DFT results

revPBE run on LiBi in #123 finished: electronic density of states near the Fermi level (within about 0.2 eV) = 0.347 states/eV per atom, mean Fermi speed = 12.38 10⁵ m/s, Drude ħω_p (rms average over x, y and z) = 8.157 eV, intraband plasma frequency ω_p (E ∥ ab) = 9.122 eV, Drude plasma frequency for light polarized along c = 5.761 eV, orientationally averaged ρλ figure of merit = 10.25 10⁻¹⁶ Ω m²
r²SCAN run on Ti5Ga4 in #193 finished: atomic volume = 15.9 Å³ per atom; vs measured: volume = 16.21 Å³/atom (diffraction)